First-principles data

Ca2HfGeO6 [P21/c] was studied in HSE, where its calculated electronic band gap equals 6.28 eV. Within r²SCAN, double perovskite Sr₂InSbO₆ is found to have a calculated electronic band gap of 2.64 eV. In experiments on it, the optical gap is 4.0 eV (roughly, leaving aside a weak absorption at lower energies, at room temperature, by diffuse reflectance, on a powder). thorium hafnium zirconium oxide (ThHf₆ZrO₁₆) [#111] was studied in G0W0 with spin-orbit coupling, where its calculated electronic band gap equals 6.61 eV. indium gallium nitride (In₃GaN₄) [#31] was studied in HSE, where its calculated electronic band gap equals 1.13 eV.